Calculated properties

[r2SCAN+D3(BJ)-ATM] Sc2InAl2N5 (space group C2/m), under biaxial strain of +2% in the (001) plane, other dimensions fixed: theoretical band gap = 2.16 eV
[MN15] BeZn4SSe4 (space group R3m): theoretical band gap = 4.14 eV
[HSE06] Ta5Zr (space group Cmmm), on the lattice of Ta5Nb: theoretical band gap = 0.00 eV
[mBEEF] BaCuO2 (space group Cmcm): theoretical band gap = 0.77 eV
[GW (G0W0@r2SCAN)] PdP2 (space group C2/c), -0.8% strain applied along the [001] axis: theoretical band gap = 0.67 eV; vs measured: unstrained PdP2 (C2/c): band gap 0.65 eV
[MN12-SX] SrN6 (space group Fddd): theoretical band gap = 4.97 eV
[HSE06] Co2NbSi2 (space group I4/mmm), under biaxial strain of +1.6% in the (100) plane: theoretical band gap = 0.00 eV
[HSE06] MgMn2Hg2Te5 (space group Imm2), on the lattice of MgCd2Hg2Te5: theoretical band gap = 1.06 eV
[r2SCAN] AgPt (space group P4/nmm), on the lattice of RuPt: theoretical band gap = 0.00 eV
[HSE06] Ga3AlPAs3 (space group Pmm2): theoretical band gap = 1.88 eV
[HSE06] Sn3Ge4C (space group P3m1), at 3 GPa: theoretical band gap = 0.00 eV
[HISS] Sr2LaBiO6 (space group R-3): theoretical band gap = 4.86 eV
[HSE06] Ag2ZnSiSSe3 (space group Cm): theoretical band gap = 1.52 eV
[HSE06] LaYO3 (space group P2_1/m): theoretical band gap = 5.52 eV
[TM] n = 3 Ruddlesden–Popper Sr4Ti3O10, under biaxial strain of -1% in the (001) plane: theoretical band gap = 1.97 eV; vs measured: Sr4Ti3O10 (I4/mmm): band gap 3.39 eV (film, 49.3 nm, in the basal plane, ellipsometry and reflectivity)
[HSE06] GaAsO4 (space group I-4): theoretical band gap = 5.46 eV
[vdW-DF3-opt2] La6P4TeSe (space group C2/m): theoretical band gap = 0.00 eV
[HSE06] NiAs-type PtSn (space group P63/mmc), +1.6% biaxial strain in the (11-20) plane: theoretical band gap = 0.00 eV; vs measured: unstrained PtSn (B8_1, P63/mmc): band gap 0 eV (a metal, no gap)
[HSE06] HfTi2C2 (space group R-3m): theoretical band gap = 0.00 eV
[r2SCAN0] Si (space group P21/m), at 6 GPa: theoretical band gap = 1.52 eV; vs measured: Si (cubic, Fd-3m) at ambient pressure: band gap 1.12 eV (298 K)
[HSE06+D3(BJ)] PdPtSn2S8 (space group P-1): theoretical band gap = 1.05 eV
[HSE06] CaPtN (space group P42/mmc), +3% biaxial strain in the (110) plane: theoretical band gap = 0.00 eV
[ωB97X] rhombohedral BaTiO3, -2.4% strain applied along the [1-100] axis: theoretical band gap = 8.66 eV; vs measured: unstrained BaTiO3 (P4mm): band gap 3.2 eV
[HSE06] Al4NP2Sb (space group P3m1): theoretical band gap = 0.00 eV
[PBEsol] NbCoNiSi2 (space group F222): theoretical band gap = 0.00 eV
[HSE06] RbI2 (space group I4/mmm): theoretical band gap = 2.70 eV
[PBEsol] MgSc2HfO6 (space group R3): theoretical band gap = 4.58 eV
[HSEsol+SOC] MoPtAl2 (space group P4/mmm), under biaxial strain of -3% in the (001) plane: theoretical band gap = 0.00 eV
[HSE06] YPtSb (space group F-43m): theoretical band gap = 0.80 eV; vs measured: band gap 0.16 eV (high-temperature resistivity)
[r2SCAN] K2SiP2 (space group Ibam): theoretical band gap = 1.52 eV
[LDA] Mo4IrPt3 (space group Amm2): theoretical band gap = 0.00 eV
[TPSSh] PbZnSSe (space group P6_3mc), at p = 2 GPa: theoretical band gap = 0.98 eV